{"compound": "Ba3Ir2O9 (barium iridium oxide)", "space_group": "P63/mmc", "method": "r2SCAN meta-GGA", "largest atomic magnetic moment [μB]": 0.96, "saturation magnetic polarisation J_s [T]": 0.00}
{"compound": "Mn6Al5Si6", "space_group": "Pmm2", "method": "r²SCAN+rVV10", "largest atomic magnetic moment [μB]": 1.47, "saturation magnetic polarisation J_s [T]": 0.17, "unsigned degree of spin polarisation at E_F [%]": 100, "ferromagnetic stabilization energy relative to the lowest competing magnetic order [meV per magnetic atom]": 7}
{"compound": "potassium trifluorochromate(II) (KCrF3)", "space_group": "Pnma", "experiment": "KCrF3 (monoclinic perovskite (I112/m), C2/m): ordered moment = 3.34 μB (for Cr, 10 K, neutron powder diffraction)", "method": "HSE06 hybrid DFT", "largest atomic magnetic moment [μB]": 3.11, "saturation magnetic polarisation J_s [T]": 0.00, "ferromagnetic stabilization energy relative to the lowest competing magnetic order [meV per magnetic atom]": -6}
{"compound": "Fe-Pt compound Fe3Pt7", "space_group": "C2/m", "method": "r2SCAN meta-GGA", "largest atomic magnetic moment [μB]": 3.44, "saturation magnetic polarisation J_s [T]": 0.98, "unsigned degree of spin polarisation at E_F [%]": 27, "ferromagnetic stabilization energy relative to the lowest competing magnetic order [meV per magnetic atom]": 55}